{"compound": "tricobalt carbide", "space_group": "Pnma", "method": "rev-vdW-DF2", "remark": "only collinear orders in a small cell were searched", "net magnetic moment per formula unit [μB]": 2.96, "largest atomic moment [μB]": 1.04}
{"compound": "Ti7Br16", "space_group": "Pnnm", "method": "r2SCAN+rVV10//rev-vdW-DF2", "remark": "has imaginary modes; open d shells are described poorly without a U; only collinear orders in a small cell were searched", "net magnetic moment per formula unit [μB]": 0.00, "largest atomic moment [μB]": 1.61}
{"compound": "vanadium tetraphosphide", "space_group": "C2/c", "method": "r2SCAN+rVV10//rev-vdW-DF2", "remark": "only collinear orders in a small cell were searched", "net magnetic moment per formula unit [μB]": 0.00, "largest atomic moment [μB]": 1.26}
{"compound": "molybdenum tetraiodide", "space_group": "Cmc2_1", "method": "r2SCAN+rVV10//rev-vdW-DF2", "remark": "open d shells are described poorly without a U; only collinear orders in a small cell were searched", "net magnetic moment per formula unit [μB]": 0.00, "largest atomic moment [μB]": 1.17}
{"compound": "rutile-type nickel(II) fluoride", "method": "optB88-vdW//rev-vdW-DF2", "remark": "open d shells are described poorly without a U; only collinear orders in a small cell were searched", "net magnetic moment per formula unit [μB]": 0.00, "largest atomic moment [μB]": 1.62, "experimental value": "ordered moment 2 μB (tetragonal, for Ni, 23 K)"}
{"compound": "niobium triiodide", "space_group": "P6_3/mcm", "method": "rev-vdW-DF2", "remark": "has imaginary modes; open d shells are described poorly without a U; only collinear orders in a small cell were searched", "net magnetic moment per formula unit [μB]": 0.00, "largest atomic moment [μB]": 0.98}
{"compound": "Zn3Ru", "space_group": "I4/mmm", "method": "r2SCAN+rVV10//rev-vdW-DF2", "remark": "only collinear orders in a small cell were searched", "net magnetic moment per formula unit [μB]": 0.00, "largest atomic moment [μB]": 0.78}
{"compound": "RhF5", "space_group": "P21/c", "method": "optB88-vdW//rev-vdW-DF2", "remark": "open d shells are described poorly without a U; only collinear orders in a small cell were searched", "net magnetic moment per formula unit [μB]": 2, "largest atomic moment [μB]": 1.11}
{"compound": "W17O47", "space_group": "P2/m", "method": "optB88-vdW//rev-vdW-DF2", "remark": "open d shells are described poorly without a U; only collinear orders in a small cell were searched", "net magnetic moment per formula unit [μB]": 0.94, "largest atomic moment [μB]": 0.25}
{"compound": "Zn6Mo", "space_group": "Fm-3m", "method": "RPBE//rev-vdW-DF2", "remark": "only collinear orders in a small cell were searched", "net magnetic moment per formula unit [μB]": 0.22, "largest atomic moment [μB]": 0.18}
{"compound": "palladium(II,IV) fluoride", "space_group": "R-3c", "method": "rev-vdW-DF2", "remark": "open d shells are described poorly without a U; only collinear orders in a small cell were searched", "net magnetic moment per formula unit [μB]": 0.70, "largest atomic moment [μB]": 0.49, "experimental value": "PdF3 (R-3): ordered moment 1.75 μB (powder, for Pd, neutron diffraction)"}
{"compound": "CoI2", "space_group": "C2/m", "method": "optB88-vdW//rev-vdW-DF2", "remark": "open d shells are described poorly without a U; only collinear orders in a small cell were searched", "net magnetic moment per formula unit [μB]": 0.42, "largest atomic moment [μB]": 1.52}
{"compound": "titanium dibromide", "space_group": "P-3m1", "method": "rev-vdW-DF2", "remark": "has imaginary modes; open d shells are described poorly without a U; only collinear orders in a small cell were searched", "net magnetic moment per formula unit [μB]": 0.20, "largest atomic moment [μB]": 0.18}
{"compound": "orthorhombic platinum hexafluoride", "method": "optB88-vdW//rev-vdW-DF2", "remark": "open d shells are described poorly without a U; only collinear orders in a small cell were searched", "net magnetic moment per formula unit [μB]": 2, "largest atomic moment [μB]": 0.83}